Computed values

## trigonal HgCd3S3Se [P3m1, No. 156]
optB88-vdW results
remark: without LO-TO splitting
ω_max(Γ): 275 cm⁻¹

## vacancy-ordered double perovskite rubidium hexabromostannate [Fm-3m, No. 225], -0.5% biaxial strain in the (110) plane
PBE results
remark: without LO-TO splitting
ω_max(Γ): 200 cm⁻¹

## PbCd2S3 [P1]
PBEsol results
remark: doubtful: the cells may differ in a second way, such as a distortion that only some of them made, so their differences needn't come from the stated change
mass per unit volume: 5.988 g/cm³
mean nearest-neighbour distance: 2.535 angstrom

## hexagonal barium hydride [P-62m, No. 189]
PBE results
cell volume per atom: 18.3 Å3/atom
experiment: BaH2 (Pnma): volume 18.54 Å³/atom (diffraction)

## aluminum nitride, -0.8% uniaxial strain along [11-20]
PBEsol results
cell volume per atom: 10.4 Å3/atom
experiment: unstrained AlN (P63mc): volume 10.43 Å³/atom (diffraction)

## orthorhombic Ga2Al2P3As [Amm2, No. 38]
PBE results
static dielectric constant κ: 12.2

## trigonal LaCeO3 [P3m1, No. 156]
PBE0 results
net magnetic moment μ: 0.20 μB/atom

## Pd4InBi [P-6m2]
SCAN results
remark: doubtful: it includes the strain energy of another functional's geometry
formation energy: -0.32 eV per atom

## TeMoO6, atomically thin sheet
PBEsol results
remark: without LO-TO splitting
ω_max(Γ): 1025 cm⁻¹

## trigonal SnGe7 [P3m1, No. 156]
PBE results
C44: 32.54 GPa

## CuAlSSe [R3m], -0.75% biaxial strain in the (11-20) plane
PBE results
cell volume per atom: 20.7 Å3/atom

## M-yttrium tantalate
SevenNet-l3i5+D3(BJ) (machine-learned potential) results
cell volume per atom: 12.4 Å3/atom
experiment: YTaO4 (P2/c): volume 12.21 Å³/atom (diffraction)

## cubic trinickel silicide [Pm-3m, No. 221]
LAK results
remark: doubtful
mean density of states in a window of roughly ±0.2 eV centred on EF: 0.516 states/eV per atom

## rhombohedral BiAlO3
PBE results
calculated minimum direct band gap: 2.766 eV

## Ba2ZrTiO6 [P4/mmm], +1% uniaxial strain along [110]
PBEsol results
calculated E_gap: 1.73 eV
experiment: unstrained Ba2ZrTiO6 (alloy, Pm-3m): band gap 3.3 eV (diffuse reflectance)

## monoclinic Pb2SeTe [Pm, No. 6]
GFN1-xTB (tight binding) results
cell volume per atom: 28.3 Å3/atom